DFT results

Formula; Symmetry; Case; Theory; Result; experiment
Cr2P2O7; C2/m; compare: mixture; PBE against the same mixture; energy in PBE above the mixture of its competing phases 93 meV per atom; -
LaPd2; Fd-3m; -; DFT (PBE); net moment 0.00 μB per atom; -
BaTeO3; P21/m; -; PBE0; "theoretical least direct gap 4.61 eV; density 5.52 g/cm³; energy above competing phases -31 meV/atom"; smallest direct gap 3.8 eV (powder, diffuse reflectance)
filled beta-Mn-type Mo3NNi2; -; -; r2SCAN meta-GGA; net moment 0.00 μB per atom; -
GeHf; Fm-3m; -; DFT (PBE); "density 10.37 g/cm³; energy above competing phases 53 meV/atom; cohesive energy 5.66 eV/atom; states at Fermi level 0.26 per eV per atom"; -
LiSb; P21/c; -; DFT (PBE); energy of formation -0.39 eV per atom; -
K2Li4S3; I4/mmm; -; derived from G0W0 with the Bethe-Salpeter equation (from r2SCAN); theoretical mismatch between the optical gap and 5.2 eV 0.16 eV; -
CsSe5Ta; C2; -; r2SCAN+rVV10; "density 5.25 g/cm³; energy above competing phases 58 meV/atom; cohesive energy 4.02 eV/atom"; -
Ta5In; P4/mmm; -; DFT (PBE); net moment 0.00 μB per atom; -
FeNi3; R-3m; -; r2SCAN meta-GGA; theoretical band gap 0.00 eV; -
B9CuIN9; P3; -; HSE06 hybrid DFT; theoretical band gap 3.13 eV; -
Ba2CuTiO5; P4/mmm; -; the learned potential PET-MAD, at its own relaxed structure and not DFT's; "volume in a learned potential, at its own relaxed structure 13.86 Å³ per atom; formation energy in a learned potential, at its own relaxed structures -2.671 eV per atom; energy above rivals in a learned potential, at its own relaxed structures 69 meV per atom"; -
Al2CaRh2; P-3m1; -; DFT (PBE); net moment 0.00 μB per atom; -
L10 iron palladium; -; -; r2SCAN meta-GGA; energy of formation -0.12 eV per atom; -
Ag2O2Pd; Immm; -; HSE06 hybrid DFT; theoretical band gap 0.99 eV; -
CsInBr4; I41/a; -; DFT (PBE); net moment 0.00 μB per atom; -